When InGa$_5$Al$_4$P$_6$Sb$_4$ (#5) is calculated with DFT (r2SCAN), the formation energy is -0.38 eV atom⁻¹.
When the (001) surface of SrIrIn2 (Cmcm) (8.0 Å film) is calculated with DFT (r2SCAN), the average nearest-neighbor distance is 2.802 angstrom, the geometric slab thickness excluding atomic radii is 6.946 angstrom and the minimum interatomic distance is 2.692 angstrom.
When the point defect Sc$_{\mathrm{Mo}}$ in WC-type molybdenum mononitride (12.5% Sc doping) is calculated with DFT (r2SCAN), the a is 2.881 angstrom, the length of lattice vector c is 2.825 angstrom, the ⟨d$_{NN}$⟩ (dopant site, 6-fold coordination) is 2.223 angstrom and the volume change per atom is 0.816 %.
We ran DFT-PBEsol on the (010) surface of MgCd3SSe3 (Cm) (10.6 Å film) and found that its calculated E$_{gap}$ is 1.74 eV.
When the point defect Pb$_{\mathrm{Pt}}$ (next to 3 Al and 5 Ru) in Ru$_3$Pt$_4$NiAl$_4$ (#8) (on 1 of 12 sublattice sites) is calculated with r2SCAN+SOC, the D(E) averaged from about 0.4 eV below to about 0.4 eV above E$_F$ is 0.682 states/eV per atom.
We ran DFT (LDA) on the point defect C$_{\mathrm{S}}$ (site 3 of 3) in hexagonal digallium trisulfide (on 1 of 18 sublattice sites) (remark: doubtful: it includes the strain energy of another functional's geometry) and found that its substitutional energy is 5.64 eV.
We ran HISS on the (110) face of Sc$_2$Zr$_3$Ni$_2$ (#12) (t$_{film}$ = 9.3 Å) and found that its electron work function is 3.66 eV.
We ran DFT (LDA) on the point defect Zr$_{\mathrm{Nb}}$ in Sc$_2$NbSi$_2$ (#127) (on 1 of 6 sublattice sites) (remark: doubtful: it includes the strain energy of another functional's geometry) and found that its substitutional energy is -0.16 eV.
When the point defect Ca$_{\mathrm{Sn}}$ in Ti$_2$Sn (#194) (on 1 of 12 sublattice sites) is calculated with SOGGA11 (remark: doubtful: the average over energy may be far from the value at the Fermi level itself, and can even change the other way), the D(E) averaged from about 0.4 eV below to about 0.4 eV above E$_F$ is 1.035 states/eV per atom.
We ran hybrid DFT (HSE06) on the point defect Bi$_{\mathrm{Ca}}$ in CaCu$_2$O$_3$ (#59) (on 1 of 8 sublattice sites) (remark: doubtful: the cells may differ in a second way, such as a distortion that only some of them made, so their differences needn't come from the stated change) and found that its D(E) averaged from about 0.4 eV below to about 0.4 eV above E$_F$ is 0.134 states/eV per atom.
When the point defect Ir$_{\mathrm{Pt}}$ (site 2 of 4) in Sc$_2$NbPt$_9$ (#123) (on 1 of 18 sublattice sites) is calculated with hybrid DFT (HSE06), the substitutional energy is 0.91 eV.
When the neutral point defect Va$_{\mathrm{Ba}}$ in BaLaNO (#26) (pure-element reservoirs, 32-atom supercell) is calculated with PBEsol+D3(BJ) (remark: doubtful: it includes the strain energy of another functional's geometry), the ΔE$_f$ is 6.20 eV.
When Ni substituting for Mg in MgAl2O4 (Cmcm) (1 in 6) is calculated with hybrid DFT (HSE06) (remark: doubtful: the cells may differ in a second way, such as a distortion that only some of them made, so their differences needn't come from the stated change), the ⟨d$_{NN}$⟩ (dopant site, 6-fold coordination) is 2.128 angstrom.
When Ba$_2$Y$_2$Ge$_2$O (#139) is calculated with SevenNet-0 (machine-learned potential), the lowest zone-center optical phonon frequency (negative if imaginary) is -64.32 1/cm.
We ran hybrid DFT (HSE06) on Sr$_4$MoVO$_8$ (#65) and found that its D(E) averaged from about 0.4 eV below to about 0.4 eV above E$_F$ is 0.021 states/eV per atom, its near-E$_F$ spin polarization is 73.77 % and its highest spin magnetic moment among all atomic sites is 1.468 μB.
When the (11-20) face of LiHoSe$_2$ (#166) (t$_{film}$ = 4.0 Å) is calculated with hybrid DFT (HSE06), the calculated E$_{gap}$ is 3.56 eV.
When Pb substituting for Zn in wurtzite ZnTe (P63mc) (1 in 18) is calculated with optB88-vdW, the calculated widest band gap in the vicinity of the Fermi level is 0.667 eV and the calculated ε(lowest unoccupied) − ε(highest occupied) is 0.667 eV. Measurements on ZnTe (P63mc) find a band gap of 2.3 eV (nanostructure, micro-photoluminescence of single nanowires at room temperature).
When the neutral point defect Va$_{\mathrm{Sn}}$ (10-fold site) in AgSn$_5$ (#69) (24-site supercell, μ_Ag at the Ag-rich limit) is calculated with DFT-PBEsol, the ΔE$_f$ is 0.54 eV.
When VSb$_3$Se$_8$ (#166) is calculated with rVV10, the net spin moment is 0.10 μB per atom.
We ran SG4 on the (100) face of BaZnBiSb (#139) (t$_{film}$ = 11.3 Å) and found that its D(E) averaged from about 0.2 eV below to about 0.2 eV above E$_F$ is 0.436 states/eV per atom.
When the point defect S$_{\mathrm{O}}$ in Ca$_6$In$_2$O (#225) (on 1 of 4 sublattice sites) is calculated with DFT (r2SCAN), the a is 10.08 angstrom, the ⟨d$_{NN}$⟩ (dopant site, 6-fold coordination) is 2.670 angstrom and the volume change per atom is 3.679 %.
When the (010) face of Ni$_3$Sb$_2$As$_2$ (#14) (t$_{film}$ = 9.5 Å) is calculated with BLYP, the D(E) averaged from about 0.2 eV below to about 0.2 eV above E$_F$ is 0.583 states/eV per atom.
We ran PET-MAD-S 1.6 (machine-learned potential) on HfAuZn$_4$ (#191) and found that its single-crystal elastic constant C44 is 33.11 GPa, its Poisson's ratio (Hill) is 0.321, its longitudinal wave velocity of the polycrystalline aggregate is 3.921 km s⁻¹, its v$_t$ (polycrystal) is 2.014 km s⁻¹ and its θ$_D$ from the mean sound velocity is 268.7 K.
We ran DFT (r2SCAN) on the point defect Si$_{\mathrm{Al}}$ in LaAg$_3$Al$_2$ (#191) (on 1 of 12 sublattice sites) and found that its D(E) averaged from about 0.4 eV below to about 0.4 eV above E$_F$ is 0.530 states/eV per atom.
When Mg$_2$Zn$_3$S$_4$Se (#44) is calculated with DFT-PBEsol, the CBM effective mass is 0.18 m0.
When the point defect Ni$_{\mathrm{In}}$ in TlSe-type InGaTe$_2$ (on 1 of 8 sublattice sites) is calculated with DFT (r2SCAN) (remark: doubtful: the cell's symmetry or starting geometry may have kept it from a lower structure), the substitutional energy is 2.77 eV.
When the point defect Sc$_{\mathrm{Cu}}$ in stannite CZGeS (#121) (on 1 of 8 sublattice sites) is calculated with BLYP (remark: doubtful: it includes the strain energy of another functional's geometry), the substitutional energy is -2.55 eV.
When MgZn$_3$S$_2$TeSe (#6) is calculated with SevenNet-0 (machine-learned potential), the formation energy is -0.79 eV atom⁻¹.
We ran DFT (r2SCAN) on the (001) face of BaPt$_4$In$_6$ (#121) (t$_{film}$ = 5.0 Å) and found that its average nearest-neighbor distance is 2.729 angstrom, its geometric slab thickness excluding atomic radii is 4.232 angstrom and its minimum interatomic distance is 2.666 angstrom.
When Al$_2$SnSi$_3$O$_{11}$ (#1) is calculated with rev-vdW-DF2, the CBM effective mass is 0.70 m0.
When Ag$_3$Cu$_2$ (#129) is calculated with EAM (force field), the shear modulus (VRH average) is 29.35 GPa, the polycrystalline Young's modulus (Hill) is 81.04 GPa, the single-crystal elastic constant C11 is 147.5 GPa, the single-crystal elastic constant C12 is 79.68 GPa, the single-crystal elastic constant C13 is 109.3 GPa and the single-crystal elastic constant C33 is 128.9 GPa.
We ran PET-OMAD-S (machine-learned potential) on Ti$_3$RhPt$_2$ (#123) and found that its single-crystal elastic constant C44 is 73.79 GPa, its Poisson's ratio (Hill) is 0.347, its longitudinal wave velocity of the polycrystalline aggregate is 4.822 km s⁻¹, its v$_t$ (polycrystal) is 2.331 km s⁻¹ and its θ$_D$ from the mean sound velocity is 317.7 K.